First-principles data

compound; space group; case; method; remark; result; experiment
As4Ga6InP3; R3m; neutral antisite As on the P sublattice (site 2 of 3), 42-site supercell; HSE06; -; "calculated widest band gap in the vicinity of the Fermi level 1.420 eV; calculated electronic gap between occupied and empty levels 1.420 eV"; -
Cl2OPd2; I41/amd; neutral vacancy on the Pd sublattice, 30-site supercell; HSE06; -; "calculated widest band gap in the vicinity of the Fermi level 0.810 eV; calculated electronic gap between occupied and empty levels 0.478 eV; total spin magnetic moment of the cell 2 Bohr magnetons; largest atomic spin magnetic moment 0.501 Bohr magnetons"; -
ramsdellite-type O2Ti; -; Zn incorporated on the Ti sublattice, 1/8 substitution; HSE06; -; "calculated widest band gap in the vicinity of the Fermi level 1.842 eV; calculated electronic gap between occupied and empty levels 1.842 eV; total spin magnetic moment of the cell 2 Bohr magnetons; largest atomic spin magnetic moment 0.679 Bohr magnetons"; undoped O2Ti (tetragonal): band gap = 3.1 eV
AsGa3In4P6; Imm2; -; r2SCAN; -; "calculated widest band gap in the vicinity of the Fermi level 1.190 eV; calculated electronic gap between occupied and empty levels 1.190 eV"; -
ordered AlP0.25As0.25Sb0.5; Pmm2; Se incorporated on the As sublattice, 1/4 substitution; rMGGAC; -; "calculated widest band gap in the vicinity of the Fermi level 1.372 eV; calculated electronic gap between occupied and empty levels 0.000 eV"; -
BiO6ScSr2; P21/c; Ti incorporated on the Sc sublattice, 1/4 substitution; HSE06; -; "calculated widest band gap in the vicinity of the Fermi level 2.417 eV; calculated electronic gap between occupied and empty levels 0.000 eV"; -
ilmenite-type ZnSnO3; R-3; Ta substituting for Sn, 25% Ta; r2SCAN; -; "calculated widest band gap in the vicinity of the Fermi level 2.284 eV; calculated electronic gap between occupied and empty levels 0.000 eV"; undoped ZnSnO3 (R-3): band gap = 3.7 eV (powder, optical absorption)
Cl6Li2RbY; R-3; neutral Y self-interstitial, 40-site supercell; r2SCAN; -; "calculated widest band gap in the vicinity of the Fermi level 4.521 eV; calculated electronic gap between occupied and empty levels 0.653 eV"; -
Cd7PbS8; Amm2; As incorporated on the S sublattice (site 3 of 4), 12.5% As substitution; HSE06; -; "calculated widest band gap in the vicinity of the Fermi level 0.667 eV; calculated electronic gap between occupied and empty levels 0.000 eV"; -
ordered PbS0.625Se0.125Te0.25; P2/m; neutral antisite Se on the Pb sublattice (next to 4 S and 2 Te), 32-site supercell; HSE06; -; "calculated widest band gap in the vicinity of the Fermi level 0.964 eV; calculated electronic gap between occupied and empty levels 0.964 eV"; -
Cs4F3H; Pm-3m; -; DD-PBE0; -; "calculated widest band gap in the vicinity of the Fermi level 5.786 eV; calculated electronic gap between occupied and empty levels 5.786 eV"; -
Ba5Bi2O2; P4/mmm; neutral vacancy on the Bi sublattice (12-fold site), 36-site supercell; r2SCAN; doubtful: the moment doesn't fit the electron count, so bands are partly filled on this k-mesh; "calculated widest band gap in the vicinity of the Fermi level 0.411 eV; calculated electronic gap between occupied and empty levels 0.000 eV"; -
ordered ZnS0.375Se0.625; R3m; neutral vacancy on the S sublattice (site 1 of 3), 48-site supercell; HSE06; -; "calculated widest band gap in the vicinity of the Fermi level 2.263 eV; calculated electronic gap between occupied and empty levels 2.263 eV"; -
MgC2; P42/mnm; Ti substituting for Mg, 1 in 16; DD-RSH-CAM; doubtful; calculated widest band gap in the vicinity of the Fermi level 2.303 eV; -
Cd2InO8Sc3; Cm; Ga incorporated on the Cd sublattice (site 2 of 2), 12.5% Ga substitution; HSE06; -; "calculated widest band gap in the vicinity of the Fermi level 3.206 eV; calculated electronic gap between occupied and empty levels 0.000 eV"; -
cubic O3SrTi; -; Rh incorporated on the Sr sublattice, 1/8 substitution; HSE06; doubtful: the cell's symmetry or starting geometry may have kept it from a lower structure; "calculated widest band gap in the vicinity of the Fermi level 2.189 eV; calculated electronic gap between occupied and empty levels 2.189 eV; total spin magnetic moment of the cell 3 Bohr magnetons; largest atomic spin magnetic moment 2.559 Bohr magnetons"; undoped O3SrTi (Pm-3m): band gap = 3.2 eV (298 K)
huntite-type Al3B4O12Tb; -; -; HSE06; doubtful; calculated widest band gap in the vicinity of the Fermi level 6.364 eV; -
Ag2ZnSnS3Te; P1; -; r2SCAN+rVV10; -; "calculated widest band gap in the vicinity of the Fermi level 0.309 eV; calculated electronic gap between occupied and empty levels 0.309 eV"; -
S4Te3Zn7; R3m; Cd incorporated on the Zn sublattice (site 7 of 7), 1/21 substitution; HISS; -; "calculated widest band gap in the vicinity of the Fermi level 1.366 eV; calculated electronic gap between occupied and empty levels 1.366 eV"; -
paraelectric ISSb; -; neutral interstitial Cu, 24-site supercell; r2SCAN+D3(BJ); -; "calculated widest band gap in the vicinity of the Fermi level 1.599 eV; calculated electronic gap between occupied and empty levels 0.000 eV"; undoped ISSb (paraelectric, Pnma): optical gap = 1.95 eV (300 K, optical absorption edge)
BaIO6Tl; P312; -; DD-RSH-CAM; -; "calculated widest band gap in the vicinity of the Fermi level 5.113 eV; calculated electronic gap between occupied and empty levels 5.113 eV"; -
AlGa2PSb2; I-4m2; -; r2SCAN; -; "calculated widest band gap in the vicinity of the Fermi level 0.781 eV; calculated electronic gap between occupied and empty levels 0.781 eV"; -
delafossite CuGaO2; R-3m; Nb incorporated on the Ga sublattice, 14.3% Nb substitution; HSE06; -; "calculated widest band gap in the vicinity of the Fermi level 1.774 eV; calculated electronic gap between occupied and empty levels 0.573 eV"; undoped CuGaO2 (R-3m): band gap = 2.55 eV (powder, optical absorption)
Bi2O2Se; I4/mmm; As substituting for Bi, 1 in 18; HISS; -; "calculated widest band gap in the vicinity of the Fermi level 1.822 eV; calculated electronic gap between occupied and empty levels 1.822 eV"; -
B3 BeS; -; Si incorporated on the S sublattice, 1/27 substitution; HISS; -; "calculated widest band gap in the vicinity of the Fermi level 1.560 eV; calculated electronic gap between occupied and empty levels 0.000 eV; total spin magnetic moment of the cell 2 Bohr magnetons; largest atomic spin magnetic moment 0.542 Bohr magnetons"; undoped BeS (F-43m): band gap = 5.5 eV
AgCsF6Pb; P312; neutral interstitial Li, 27-site supercell; LDA; doubtful; calculated widest band gap in the vicinity of the Fermi level 0.854 eV; -
IrN2; P21/c; Cr incorporated on the Ir sublattice, 1/16 substitution; HSE06; doubtful: the moment doesn't fit the electron count, so bands are partly filled on this k-mesh; "calculated widest band gap in the vicinity of the Fermi level 0.639 eV; calculated electronic gap between occupied and empty levels 0.000 eV; total spin magnetic moment of the cell 2.5 Bohr magnetons; largest atomic spin magnetic moment 2.722 Bohr magnetons"; -
ordered Cd0.4Zn0.6Se; R3m; -; HSE12; -; "calculated widest band gap in the vicinity of the Fermi level 2.054 eV; calculated electronic gap between occupied and empty levels 2.054 eV"; -
AsGa6P3Sb2; P3m1; -; HSE06; -; "calculated widest band gap in the vicinity of the Fermi level 0.296 eV; calculated electronic gap between occupied and empty levels 0.296 eV"; -
TeZn; P-3m1; neutral vacancy on the Te sublattice, 36-site supercell; r2SCAN+D3(BJ); -; "calculated widest band gap in the vicinity of the Fermi level 1.424 eV; calculated electronic gap between occupied and empty levels 1.424 eV"; undoped TeZn (F-43m): band gap = 2.26 eV (298 K)
GaP; P42/mnm; -; CAM-B3LYP; -; "calculated widest band gap in the vicinity of the Fermi level 4.433 eV; calculated electronic gap between occupied and empty levels 4.433 eV"; GaP (zincblende, F-43m): band gap = 2.27 eV (300 K)
Ge4Se2Sn3Te5; Cm; -; HSE06; -; "calculated widest band gap in the vicinity of the Fermi level 0.226 eV; calculated electronic gap between occupied and empty levels 0.226 eV"; -